First-principles data

DFT-PBEsol run on scandium zirconium molybdenum nitride (Sc2Zr3MoN6) (C2/m) finished: crystal density = 6.72 g/cm3, energy above the convex hull of competing phases = 29 meV atom⁻¹, total DOS at the Fermi energy = 0.28 per eV per atom
DFT-r2SCAN run on TiTa3Re4 intermetallic (R-3m) finished: crystal density = 17.43 g/cm3, energy above the convex hull of competing phases = -1 meV atom⁻¹, cohesive energy of the solid = 7.85 eV/atom, total DOS at the Fermi energy = 0.55 per eV per atom
DFT (LDA) run on TiSi2-type TiGe2, (111) face finished: work function φ = 4.6 eV
DFT-r2SCAN run on ReFeIr2 intermetallic (P4/mmm), (102) face, slab: large finished: nitrogen adsorption energy calculated with the r²SCAN functional = -0.66 eV, oxygen adsorption energy calculated with the r²SCAN functional = -0.67 eV, E_ads(N) − E_ads(O) (r2SCAN) = 0.01 eV
the study of a defect (r²SCAN, against HSE06's band edges) run on potassium dysprosium oxide (KDyO2) (R-3m), N_O finished: defect formation energy at mid-gap under the most favorable growth conditions = 1.72 eV
DFT-r2SCAN run on Ti2Ir2PtZn (Cmmm), (111) surface finished: work function φ = 4.1 eV
DFT-r2SCAN run on thallium copper fluoride (TlCuF3) (I4/mcm) finished: crystal density = 7.50 g/cm3, energy above the convex hull of competing phases = -32 meV atom⁻¹, cohesive energy of the solid = 3.63 eV/atom
DFT-r2SCAN run on Hf3Ta2Si3N (P63/mcm), (11-22) face finished: surface energy γ = 2.3 J/m2
DFT (LDA) run on platinum silicide (Pt5Si4) (P21/m) finished: bulk modulus B = 202 GPa
r²SCAN+rVV10 run on barium hafnium sulfide (Ba5Hf2S11) (P1) finished: V/N = 28 Å³/atom
DFT-r2SCAN run on lutetium indium chromium oxide (Lu7InCr12O48) (C2) finished: enthalpy of formation = -2.3 eV/atom
DFT-r2SCAN run on copper sulfide (Cu2S) (Cmcm) finished: V/N = 16 Å³/atom; vs expt.: Cu2S (P43212): volume = 15.02 Å³/atom (diffraction)
DFT-r2SCAN run on tantalum niobium oxide (TaNbO4) (P21) finished: bulk modulus B = 238 GPa
DFT-r2SCAN run on strontium tin niobium oxide (Sr3SnNb8O24) (C2) finished: magnetization M = 0.0 μB/atom
band alignment (HSE06, as a correction to r²SCAN+rVV10) run on copper niobium molybdenum sulfide (CuNbMo2S6) (Pnma), (100) face, against: TiO2 finished: HSE06 electron injection barrier from rutile TiO2 at the most stable facet = 1.37 eV, VBO relative to rutile TiO2 (HSE06, positive for a VBM below that of the rutile) = -3.77 eV, lowest energy barrier for charge injection from rutile-phase TiO2 with the HSE06 hybrid functional = -3.77 eV
DFT-r2SCAN run on CoGa3(BO3)4 (R32) finished: crystal density = 4.99 g/cm3, energy above the convex hull of competing phases = 15 meV atom⁻¹, cohesive energy of the solid = 5.83 eV/atom